First-principles data

When C1 S2 Sc4 Se1 (space group #74) (62% unlike-species pairs, Imma ordering) is calculated with PET-OMAD-S (machine-learned potential), the bulk modulus B0 is 110 GPa. We ran rSCAN on BrI (space group Cmcm) and found that its hole conductivity effective mass (directional harmonic mean) is 1.458 m0. We ran DFT (PBEsol) on intermetallic Zr8In4Cd3Ga (space group #139) (ε_[001] = -1%, uniaxial) and found that its near-Fermi-level density of states (DOS, window half-width ≈ 0.4 eV) is 0.727 states/eV per atom, its ΔE vs. the undeformed cell is 0.577 meV atom⁻¹ and its uniaxial stress (+ tensile, − compressive) is -0.829 GPa. We ran SCAN on stannite Cu2MnSnS4 (space group I-42m) and found that its total magnetic moment per atom is 0.62 μB per atom. Experiment gives Cu2MnSnS4 (I-42m) a saturation moment per atom of 0.5875 μB (in a saturating field, 1.4 K, vibrating-sample magnetometry). We ran BEEF-vdW on Ag3TlGa2Se6 (silver thallium gallium selenide) (space group #12) and found that its mean atomic volume is 23.0 Å³/atom. We ran HSE06 hybrid DFT on BaNiPdP4 (barium nickel palladium phosphide) (space group #119) (ε = -1.5% along [100], all other strain components zero) and found that its near-Fermi-level density of states (DOS, window half-width ≈ 0.2 eV) is 0.235 states/eV per atom, its ΔE vs. the undeformed cell is 1.661 meV atom⁻¹ and its uniaxial stress (+ tensile, − compressive) is -2.038 GPa. We ran HSE06 hybrid DFT on intermetallic Ni3PdInBi (space group #187) (remark: without LO-TO splitting) and found that its highest phonon wavenumber at q = 0 (without LO–TO splitting) is 214 1/cm. When Ca2MnS3 (calcium manganese sulfide) (space group #12) is calculated with vdW-DF, the highest spin moment of any atom is 4.327 μ_B. We ran r2SCAN meta-GGA on intermetallic Zr2Al3 (space group #43) and found that its R(589 nm) is 51.02 %, its n at 589 nm is 3.355, its optical extinction coefficient at a wavelength of 589 nm is 2.903, its n at 193 nm is 1.675 and its optical extinction coefficient at a wavelength of 193 nm is 2.733. When B7N4P3 (space group I-4m2) (+3% uniaxial strain along [100], other dimensions held) is calculated with TASK, the calculated minimum vertical band gap is 0.975 eV. When CsRbCu2H4 (space group F-43m) is calculated with PET-OMat-S (machine-learned potential), the formation energy is -0.08 eV atom⁻¹. When Mg2SnCdSe4 (magnesium tin cadmium selenide) (space group #12) ((010) biaxial strain, ε∥ = +1.5%, ε⊥ = 0) is calculated with B3LYP, the calculated minimum vertical band gap is 2.496 eV. When La6UO12 (lanthanum uranium oxide) (space group #148) (+0.5% (0001) biaxial strain) is calculated with PET-MAD-S 1.6+D3(BJ) (machine-learned potential), the ΔE vs. the undeformed cell is 0.570 meV atom⁻¹ and the direction-averaged in-plane stress σip (positive for tension) is 1.103 GPa. We ran OFR2 on orthorhombic perovskite strontium molybdenum trioxide (space group #74) and found that its calculated bandgap energy is 0.00 eV. We ran r2SCAN meta-GGA on Ni6InGaN (nickel indium gallium nitride) (space group #129) and found that its mean atomic volume is 11.3 Å³/atom. When Ti2RuCoSb2 (titanium ruthenium cobalt antimonide) (space group #160) is calculated with HSE06 hybrid DFT, the near-Fermi-level density of states (DOS, window half-width ≈ 0.2 eV) is 0.536 states/eV per atom. We ran vdW-DF-C09 on intermetallic Ti6CdSn (space group #25) (remark: doubtful: it includes the strain energy of another functional's geometry) and found that its formation energy is -0.16 eV atom⁻¹. We ran r2SCAN meta-GGA on Cu2 Se3 Si1 (space group #9) (-2.4% (010) biaxial strain) and found that its a is 6.517 Å, its cell length b is 11.95 Å, its length of lattice vector c is 6.520 Å, its density is 5.405 g/cm3, its average nearest-neighbour interatomic distance is 2.305 Å and its shortest Cu–neighbor distance in the first coordination shell is 2.363 Å. In the lab, Cu2 Se3 Si1 (Cc) shows a = 6.669, b = 11.797, c = 6.633 Å (single crystal, single-crystal X-ray diffraction, on the paper's own axes). In the lab, unstrained Cu2 Se3 Si1 (β, monoclinic, Cc) shows a density of 5.237 g/cm³ (X-ray density). We ran rSCAN on ordered HgS0.25Se0.5Te0.25 (space group #121) (remark: doubtful: it includes the strain energy of another functional's geometry) and found that its formation energy is -0.22 eV atom⁻¹. We ran r2SCAN meta-GGA on MnIr3Ga4 (space group Im-3m) (remark: not the ground state) and found that its near-Fermi-level density of states (DOS, window half-width ≈ 0.2 eV) is 0.565 states/eV per atom, its spin polarization near the Fermi level is -25.29 % and its highest spin moment of any atom is 3.350 μ_B. When TiNbNi2Cu2 (space group P-3m1) is calculated with PET-OMat-S (machine-learned potential), the formation energy is -0.16 eV atom⁻¹. When intermetallic AgPt4Zn3 (space group #139) (cell parameters taken from MgPt4Zn3) is calculated with r2SCAN meta-GGA, the R(589 nm) is 56.09 %, the n at 589 nm is 2.527, the optical extinction coefficient at a wavelength of 589 nm is 3.253, the n at 193 nm is 1.699 and the optical extinction coefficient at a wavelength of 193 nm is 1.607. We ran r2SCAN meta-GGA on Cs3Tl2GaO6 (cesium thallium gallium oxide) (space group #12) (+0.75% (010) biaxial strain) and found that its mean atomic volume is 17.2 Å³/atom. We ran HSE06 hybrid DFT on intermetallic EuMgAl3 (space group #119) and found that its bulk modulus B0 is 51 GPa.